With SevenNet-0 (machine-learned potential), we obtain for WMnZnAl9 [P-6m2] (remark: without LO-TO splitting) a highest zone-center phonon frequency of 358 cm⁻¹.

With PET-OMat-S (machine-learned potential), we obtain for PdPtSi2 [P2_1/m] (-0.5% strain applied along the [010] axis) an energy relative to the unstrained cell of 0.146 meV/atom and a uniaxial stress, positive in tension of -0.609 GPa.

With DFT (PBE), we obtain for CoNi2Cu [P2/m] (-1.2% biaxial strain parallel to (010)) a density of states within about 0.2 eV of the Fermi level of 1.276 states/eV per atom, a mean Fermi velocity of 2.395 10⁵ m/s, a spin polarisation near the Fermi level of -72.17 % and a largest spin moment on one atom of 1.619 μB.

With PET-MAD-S 1.6+D3(BJ) (machine-learned potential), we obtain for hexagonal La2O3 [P-3m1] (-3% biaxial strain in (0001), no Poisson relaxation) an energy relative to the unstrained cell of 32.87 meV/atom and a mean in-plane stress, positive in tension of -11.71 GPa.

Calculations on CaF2 [Fm-3m] with r²SCAN+D3(BJ) (remark: doubtful; without LO-TO splitting) yield a highest zone-center phonon frequency of 338 cm⁻¹. In the lab, CaF2 (Fm-3m) shows a highest zone-centre phonon of 323 cm⁻¹ (fluorite, single crystal, 300 K, Raman spectroscopy).

Calculations on W3VS5Se3 [P3m1] (+3% biaxial strain in the (0001) plane) with HSE06 hybrid DFT yield a net magnetic moment of 0.1 μB per atom.

With DFT-LDA, we obtain for a sheet of TaInPI a density of states within about 0.2 eV of the Fermi level of 0.468 states/eV per atom.

With DFT (PBEsol), we obtain for NiMoP [P-62m] a volume of 13 Å³ per atom. Experimentally, NiMoP (P-62m) has a volume of 12.24 Å³/atom (diffraction).

Calculations on ordered AlP0.5As0.5 [P-4m2] with PBE+D3 yield a calculated smallest direct gap of 1.452 eV.

Calculations on GeBi2S2Te2 [Cm] with DFT (PBEsol) (remark: doubtful: the gap is so narrow that the bands may be inverted) yield a mean electron effective mass of 0.17 electron masses.

Calculations on TiAl [P-6m2] (-3% biaxial strain in (0001), no Poisson relaxation) with DFT-LDA yield a density of states within about 0.2 eV of the Fermi level of 1.043 states/eV per atom, a mean Fermi velocity of 3.329 10⁵ m/s, an energy relative to the unstrained cell of 23.54 meV/atom and a mean in-plane stress, positive in tension of -9.093 GPa.

Calculations on InGa5SbAs5 [P3m1] (+1% biaxial strain parallel to (0001)) with DFT (PBEsol) yield a volume of 25 Å³ per atom.

Calculations on a sheet of W2ReS5Se with r²SCAN+rVV10 yield a density of states within about 0.2 eV of the Fermi level of 0.229 states/eV per atom, a spin polarisation near the Fermi level of 50.38 % and a largest spin moment on one atom of 0.781 μB.

With PET-OMAD-S (machine-learned potential), we obtain for Ba2ZrTiO6 [P4/mmm] (+2.4% strain along [100], no Poisson relaxation) an energy relative to the unstrained cell of 6.942 meV/atom and a uniaxial stress, positive in tension of 6.664 GPa.

Calculations on ordered Hf0.75Ti0.25O2 [I-42m] (+1.2% strain applied along the [110] axis) with PET-MAD-S 1.6 (machine-learned potential) yield an energy relative to the unstrained cell of 0.032 meV/atom and a uniaxial stress, positive in tension of 0.331 GPa.

Calculations on BaSrZr2O6 [Cmmm] with DFT-LDA yield a calculated smallest direct gap of 3.306 eV.